DFT results

Task: estimate the SevenNet-l3i5 (machine-learned potential) result for La<sub>3</sub>AlO<sub>6</sub> (space group P3m1).
Answer: volume 14.9 Å³ per atom

Task: estimate the MACE-MPA-0 (machine-learned potential) result for ordered Si<sub>0.5</sub>Ge<sub>0.25</sub>Sn<sub>0.25</sub> (space group P-4m2) ((001) biaxial strain, ε = -1.5%).
Answer: volume 24.2 Å³ per atom

Q: What does GFN1-xTB (tight binding) give for ordered Sn<sub>0.25</sub>Si<sub>0.625</sub>Ge<sub>0.125</sub> (space group P3m1) (-1% uniaxial deformation along [11-20])?
A: The volume is 24.6 Å³ per atom.

Task: estimate the rSCAN result for hexagonal close-packed nickel.
Answer: volume 10.5 Å³ per atom
Measurements on Ni (Fm-3m) find a volume of 10.94 Å³/atom (diffraction).